1. IrO(AsO4) (C2/c): r2SCAN+rVV10 largest atomic moment 0.43 μB, magnetisation 0.00 T, size of the spin polarisation at Fermi level 0.00 %, lead of parallel spins over the best other order -17 meV per magnetic atom
2. orthorhombic MnNaTe₂ (Pnnm, #58): a learned potential, on a structure that the potential relaxed and DFT didn't volume by a learned potential, on a structure that it relaxed and DFT didn't 27.83 Å³ per atom, formation energy by a learned potential, on a structure that it relaxed and DFT didn't -0.662 eV per atom, energy above rivals by a learned potential, on a structure that it relaxed and DFT didn't 65 meV per atom
3. hexagonal Cu₄Ca₅S₇ (P6₃/mmc, #194), compare: mixture: BEEF-vdW formation energy in BEEF-vdW -1.427 eV per atom, spread of the formation energy over BEEF-vdW's ensemble 0.179 eV per atom, spread of the energy above the mixture of its competing phases 22 meV per atom, share of the ensemble in which it lies below the mixture of its competing phases 8 %
4. orthorhombic Mn₂CuSrO₅ (P2₁2₁2₁, #19): r2SCAN+U density 5.42 g/cm³, energy above competing phases 88 meV/atom
5. tetragonal Mn₂MgLa₂P₂N₂ (I4/mmm, #139), (105) facet: DFT (r2SCAN) ionization energy 3.60 eV
6. trigonal Pd₅CaC₃ (P3̄, #147): DFT (r2SCAN) volume 14.1 Å³/atom
7. monoclinic InPt₂Cs (C2/c, #15): DFT (r2SCAN) volume 25.8 Å³/atom
8. triclinic ScAg₃O₃ (P1̄, #2): DFT (r2SCAN) formation energy -1.46 eV/atom
9. MoMnFe (P4122), (001) surface: DFT (r2SCAN) surface energy 2.58 J/m2
10. monoclinic Ti₂ZnTe₄ (Cm, #8): DFT (r2SCAN) formation energy -0.68 eV/atom
11. monoclinic WCo₃N₅ (Cm, #8): DFT (r2SCAN) density 7.68 g/cm³, energy above competing phases 97 meV/atom, cohesive energy 5.19 eV/atom, states at Fermi level 0.25 per eV per atom
12. orthorhombic Cr₂WV (Cmmm, #65): DFT (r2SCAN) calculated band gap 0.00 eV
13. Fe2TiO5 (Cmcm): r2SCAN+U shear modulus 73 GPa, Young's modulus 193 GPa
14. tetragonal Cr₃LaAs₃ (P4/nmm, #129): r2SCAN+rVV10 density 5.96 g/cm³, energy above competing phases 233 meV/atom, cohesive energy 4.05 eV/atom, states at Fermi level 0.49 per eV per atom
15. trigonal Zn₂Co₃Mg (P3m1, #156): DFT (r2SCAN) (remark: the magnetic order is undecided) largest atomic moment 1.98 μB, magnetisation 0.79 T, size of the spin polarisation at Fermi level 47 %, lead of parallel spins over the best other order 0.0 meV per magnetic atom
16. FeRhIn6 (Pmn21): DFT-PBEsol shear modulus 50 GPa, Young's modulus 126 GPa
17. trigonal Hf₂PdO₆ (P321, #150): DFT (r2SCAN) volume 11.8 Å³/atom
18. orthorhombic TiCu₂O₅ (Pnnm, #58): DFT (r2SCAN) volume 11.6 Å³/atom
19. tetragonal Ni₉TiSi₂ (P4/mmm, #123), (113) facet, no spin: DFT (r2SCAN) work function 5.03 eV
20. tetragonal CuLiTe (P4/nmm, #129): r2SCAN+rVV10 density 5.81 g/cm³, energy above competing phases 36 meV/atom, cohesive energy 3.33 eV/atom
21. CsMnCdBi2 (P42/mmc): DFT (r2SCAN) formation energy -0.28 eV/atom
22. Cu2Ni3S4 (R3m): r2SCAN+rVV10 formation energy -0.33 eV/atom
23. TiGeMoS4 (P3): r2SCAN+rVV10 net magnetic moment 0.00 μB/atom
24. orthorhombic Fe₄PbPoO₉ (Pmc2₁, #26): DFT (r2SCAN) largest atomic moment 3.76 μB, magnetisation 0.00 T, lead of parallel spins over the best other order -271 meV per magnetic atom
25. rhombohedral MoZnN₂ (R3m, #160): AFQMC on cohesion (against r2SCAN) correction by AFQMC to the cohesive energy 0.25 eV per atom
26. triclinic CuMnC₂O₆ (P1̄, #2), transition: Curie: HSE06 fit to orders mean-field Curie temperature by the fit to orders in HSE06 59 K, Curie-Weiss temperature by the fit to orders in HSE06 -31 K, magnon bandwidth by the fit to orders in HSE06 36 meV, spin-wave stiffness by the fit to orders in HSE06 28 meV Å²
27. hexagonal TaPbS₂ (P6₃/mmc, #194): r2SCAN+rVV10 net magnetic moment 0.00 μB/atom
28. trigonal Co₃C₂ (P3̄m1, #164): DFT (r2SCAN) formation energy 0.31 eV/atom
29. Mg3Sb4S9 (C2/m), (310) surface: r2SCAN+rVV10 surface energy 0.49 J/m2
30. ReB2 (R-3m): DFT (r2SCAN) bulk modulus 347 GPa; vs experiment: ReB2 (hexagonal ReB2, P63/mmc): bulk modulus = 360 GPa (synchrotron powder XRD in diamond anvil cell)
31. monoclinic Pd₃CoMoP₅ (P2, #3): r2SCAN+rVV10 volume 15.3 Å³/atom
32. rhombohedral Pb₂Sr₂Ba₃Te₄ (R3̄m, #166): optB86b-vdW density 5.83 g/cm³, energy above competing phases 37 meV/atom, states at Fermi level 0.04 per eV per atom